r2SCAN run on Be2 Cu1 Ga1 S4 (I-42m) finished: calculated bandgap energy = 2.48 eV
HSE06 run on wurtsalt ZnZrN2, 2.5 GPa finished: calculated bandgap energy = 3.15 eV
PBEsol run on Ca2 N1 P1 Sr1 (P4/mmm) finished: calculated bandgap energy = 0.30 eV
r2SCAN run on rocksalt CaO (Fm-3m) finished: calculated bandgap energy = 4.19 eV [measured: band gap = 6.9 eV (rocksalt)]
HSE06+D3 run on CH2ClF (P21), at 4 GPa finished: calculated bandgap energy = 8.10 eV
r²SCAN+SOC run on Ga1 Ru1 Ti1 (P-62m) finished: calculated bandgap energy = 0.00 eV
HSE06 run on Cd2STe (Pmn21), at 2 GPa finished: calculated bandgap energy = 1.29 eV
r²SCAN+D3(BJ)+SOC run on Ge2 Si2 V1 W1 (C2/m) finished: calculated bandgap energy = 0.00 eV
HSE06 run on Au1 Ba2 Sb1 (Fm-3m), biaxially strained by +1.5% in the (001) plane finished: calculated bandgap energy = 0.94 eV
r2SCAN run on wurtzite ZnTe (P63mc), biaxially strained by -2.4% in the (10-10) plane finished: calculated bandgap energy = 1.74 eV [measured: ZnTe (P63mc): band gap = 2.3 eV (nanostructure, micro-photoluminescence of single nanowires at room temperature)]
LDA run on Ca1 Ga1 Lu1 Si1 (Amm2) finished: calculated bandgap energy = 0.00 eV
PBEsol run on Hg2 Mg2 P4 Sr3 (P-3m1) finished: calculated bandgap energy = 0.00 eV
r²SCAN+D3(BJ) run on rutile GeO2, strained +4.5% in shear between [001] and [110] finished: calculated bandgap energy = 2.59 eV [measured: unstrained GeO2 (rutile, P42/mnm): band gap = 4.68 eV]
HSE06 run on WC-type RuB, biaxially strained by +2.4% in the (11-20) plane finished: calculated bandgap energy = 0.00 eV
PBEsol run on C1 Ga1 Mn2 (P63/mmc), same cell size and shape as Mo2GaC finished: calculated bandgap energy = 0.00 eV
optB86b-vdW run on Al4 Cu1 Pt2 Rh1 (P4mm) finished: calculated bandgap energy = 0.00 eV